Calculated properties

We ran HSE on In3AlO6 [R3] and found that its V/N is 11.5 A^3/atom.
We ran r²SCAN on AuC4Ca [Pmma, orthorhombic] and found that its V/N is 13.9 A^3/atom.
We ran r²SCAN on PaPd6Sn [Fm-3m, cubic] and found that its V/N is 16.7 A^3/atom.
We ran r²SCAN on HfInB [P-3m1] and found that its V/N is 16.3 A^3/atom.
We ran r²SCAN0 on Ca23KO32TaZr3 [Amm2, orthorhombic] and found that its V/N is 14.4 A^3/atom.
When CdCu2S4Si [I-4, tetragonal] is calculated with r²SCAN+rVV10, the V/N is 18.9 A^3/atom. In experiments on CdCu2S4Si (Pmn21), the volume is 19.24 Å³/atom (diffraction).
We ran r²SCAN on Ge2Ir12Ta3 [C222, orthorhombic] and found that its V/N is 15.2 A^3/atom.
When O3SiSr [P63/mmc, hexagonal] is calculated with r²SCAN, the V/N is 11.6 A^3/atom. Experiment gives O3SiSr (C2/c) a volume of 14.87 Å³/atom (293 K, diffraction).
When Nb3Sb4Te3 [Im-3m] is calculated with r²SCAN, the V/N is 24.2 A^3/atom.
We ran r²SCAN on MgNa2O2 [Immm, orthorhombic] and found that its V/N is 13.9 A^3/atom.
When CaO4Rb2Si [I-4, tetragonal] is calculated with HSE, the V/N is 18.0 A^3/atom.
We ran r²SCAN on Ti6Al2Ge4C3 [C2/c] and found that its V/N is 14.6 A^3/atom.
We ran r²SCAN on Ti29N30 [P3m1] and found that its V/N is 9.5 A^3/atom.
We ran GGA-PBEsol on AuPd6Tc [C2/m, monoclinic] and found that its V/N is 14.7 A^3/atom.
We ran r²SCAN on O9SmTa3 [Pmc21, orthorhombic] and found that its V/N is 13.5 A^3/atom.
We ran r²SCAN+rVV10 on GaSb3O6(PO4)2 [R-3m] and found that its V/N is 12.5 A^3/atom.
When Ca2CrO4 [Pbam, orthorhombic] is calculated with HSE, the V/N is 11.7 A^3/atom.
When Al2TiO5 [Pnma] is calculated with r²SCAN, the V/N is 11.2 A^3/atom.
When Co5Al [P4/mmm] is calculated with r²SCAN, the V/N is 11.3 A^3/atom.
We ran r²SCAN+D4 on AlTe3 [Ibam] and found that its V/N is 43.8 A^3/atom.
When CaSi2Te6Y [P-1, triclinic] is calculated with r²SCAN+rVV10, the V/N is 30.5 A^3/atom.
We ran r²SCAN+U on NiO [Fm-3m, cubic] and found that its V/N is 9.2 A^3/atom. When NiO (Fm-3m) is measured, the volume is 9.12 Å³/atom (diffraction).
We ran r²SCAN+rVV10 on LiAl6Sb6I [Pmn21] and found that its V/N is 29.6 A^3/atom.
When WP8O12 [R-3m] is calculated with r²SCAN, the V/N is 14.3 A^3/atom.